First-principles data

| compound | space group | case | expt. | method | remark | result |
|---|---|---|---|---|---|---|
| Sr2NaO6Cl | Fm-3m | - | - | PBEsol | doubtful | static dielectric constant 12.3 |
| ScGa3O6 | R3 | - | - | PBEsol | - | electron effective mass 0.31 electron masses |
| wurtzite BeTe | P63mc | (11-20) surface, 4.0 Å film | - | PBE | - | electron affinity 3.03 eV |
| CuIr2 | I4/mcm | (101) facet, 5.3 Å slab | - | PET-MAD-S 1.6 (machine-learned potential) | - | surface energy 1.82 J/m² |
| LaSO | Cmce | (110) facet, 5.4 Å slab | - | r²SCAN | - | electron affinity 1.66 eV |
| Fe | Fm-3m | (111) surface, 3.9 Å film | - | PBEsol | - | density of states within about 0.2 eV of the Fermi level 1.699 states/eV per atom; spin polarisation near the Fermi level 39.68 %; largest spin moment on one atom 0.463 μB |
| Mo3TaS6Se2 | Pm | point defect Br_S (site 2 of 6), 1 in every 12 substituted | - | PBE+D3(BJ) | - | lattice constant a 5.587 Å; lattice constant b 3.223 Å; lattice constant c 12.33 Å; mean distance from the doped site to its 3 nearest neighbours 2.605 Å; change in volume per atom 1.477 % |
| Ga4PAsSb2 | Cm | (010) facet, 8.3 Å slab | - | PBEsol | - | mean distance to the nearest neighbour 2.441 Å; distance between the film's outermost nuclei 7.019 Å; shortest distance between two atoms 2.324 Å |
| LaNaTe2 | R-3m | (10-10) facet, 5.3 Å slab | - | vdW-DF-C09 | - | electron affinity 3.78 eV |
| Be3Ni | I4/mmm | - | - | PBEsol | - | formation energy -0.30 eV per atom |
| BiSb5Te9 | Cm | 2D sheet, number of layers: 2 | - | HSEsol | - | electron affinity 4.39 eV |
| Al4Ti | C2/m | - | - | PBE | - | lattice constant a 9.767 Å; lattice constant b 3.277 Å; lattice constant c 6.845 Å; density 3.182 g/cm³; mean distance to the nearest neighbour 2.710 Å; β of the conventional cell 132.1 ° |
| SnGeP4O14 | P1 | point defect Si_P (site 3 of 4), Si doping level: 25% | - | SCAN | - | net spin moment of the cell 1 μB; largest spin moment on one atom 0.272 μB |
| copper (Cu) | Fm-3m | (110) facet, 8.9 Å slab | Cu (Fm-3m): mean surface energy = 1.72 J/m² (at melting point) | EAM (force field) | - | surface energy 1.48 J/m² |
| HfVB2 | Pmn21 | - | - | PET-OMat-S (machine-learned potential) | - | formation energy -0.70 eV per atom |
| ordered Sn0.5Ge0.5O2 | Cmmm | (010) facet, 13.1 Å slab | - | r²SCAN | - | ionization energy 7.78 eV |
| ordered Mg0.5Zn0.5Se | P3m1 | (11-20) facet, 6.2 Å slab | - | PBE0@PBE | - | electron affinity 2.94 eV |
| 2H-aluminium phosphide | - | (11-20) facet, 9.7 Å slab | - | PBEsol | - | electron affinity 4.01 eV |
| CrTi2N3 | Immm | - | - | PBEsol | - | lattice constant a 2.955 Å; lattice constant b 4.172 Å; lattice constant c 8.773 Å; density 5.827 g/cm³; mean distance to the nearest neighbour 2.056 Å; shortest distance between two atoms 2.050 Å |
| Cr2Rb3Cl9 | P63/mmc | - | a = 6.988, c = 17.633 Å (single crystal, 296 K, single-crystal X-ray diffraction) | r²SCAN | - | lattice constant a 7.023 Å; lattice constant c 17.79 Å |
| Mg6AsP2Br3 | R32 | - | - | PBE | - | electron effective mass 0.22 electron masses |
| graphite (C) | P63/mmc | neutral C vacancy (site 1 of 2), 48-atom cell | - | SCC-DFTB+LJ (tight binding) | doubtful: the moment doesn't fit the electron count, so bands are partly filled on this k-mesh | net spin moment of the cell 2.121 μB; largest spin moment on one atom 0.517 μB |
| AlBNAs | R3m | (11-20) facet, 4.9 Å slab | - | HSE06@PBE | doubtful: the step to a band edge, which was taken from another method's bands, may not hold here | ionization energy 5.34 eV |
| nickel trialuminide (NiAl3) | P21/m | (010) facet, 4.3 Å slab | - | r²SCAN | - | work function 4.49 eV |
| MoP | P-6m2 | - | - | optB86b-vdW | doubtful: it includes the strain energy of another functional's geometry | formation energy -0.68 eV per atom |
| In2CS | P3m1 | biaxially strained by +1% in the ordered crystal's own (0001) plane | - | PBEsol | - | lattice constant a 3.828 Å; lattice constant c 6.590 Å |
| L10 FeNi | P4/mmm | - | - | PBEsol | - | formation energy -0.05 eV per atom |
| Zr4HfC2N3 | C2/m | neutral point defect Vac_Zr (site 2 of 2), periodic cell with 30 atoms | - | revTPSS | - | density of states within about 0.4 eV of the Fermi level 0.227 states/eV per atom |
| hafnium mononitride (HfN) | Fm-3m | - | - | BLYP | - | density of states within about 0.4 eV of the Fermi level 0.282 states/eV per atom |
| 2H-WSSe | - | - | WSSe (P3m1): optical gap = 1.84 eV (film, 1 layer, photoluminescence band centre) | PBE+D3(BJ) | - | calculated band gap 0.81 eV |
| ordered TiGe0.5Si1.5 | C2221 | point defect Al_Ge, 1 in every 4 substituted | - | PBE | - | density of states within about 0.4 eV of the Fermi level 0.395 states/eV per atom |
| K3Cl2Br | P-3m1 | neutral point defect Vac_Br, periodic cell with 36 atoms | - | PBE | - | mean outward shift of the defect site's first shell of neighbours -0.019 Å; largest shift of a host atom 0.072 Å |